Calculated properties

r2SCAN+rVV10 run on ScSn2Bi3 (P3m1) finished: volume = 33 Å3/atom
DFT (PBEsol) run on TiCo6Ga (Fm-3m) finished: volume = 11 Å3/atom
r2SCAN+U run on Cu3NiO6 (P-3m1) finished: volume = 11 Å3/atom
DFT (r2SCAN) run on Cs2PtGe3 (P-62m) finished: volume = 34 Å3/atom
r2SCAN+rVV10 run on HfRuTaO7 (P2/c) finished: volume = 12 Å3/atom
r2SCAN+rVV10 run on V3Se5 (C2/m) finished: volume = 20 Å3/atom
DFT (r2SCAN) run on K2O (P4/nmm) finished: volume = 21 Å3/atom; vs experiment: K2O (Fm-3m): volume 22.22 Å³/atom (diffraction)
r2SCAN+U run on Ba2Sr6Ti5Re3O24 (C2/m) finished: volume = 13 Å3/atom
r2SCAN+rVV10 run on Zn4SnO5 (Pca21) finished: volume = 13 Å3/atom
r2SCAN+rVV10 run on BiMoO4 (C2/c), spin polarization neglected finished: volume = 13 Å3/atom
DFT (r2SCAN) run on Nb2PdSn2 (Pma2) finished: volume = 20 Å3/atom
r2SCAN+rVV10 run on Cr2CuAs2 (P-6m2) finished: volume = 16 Å3/atom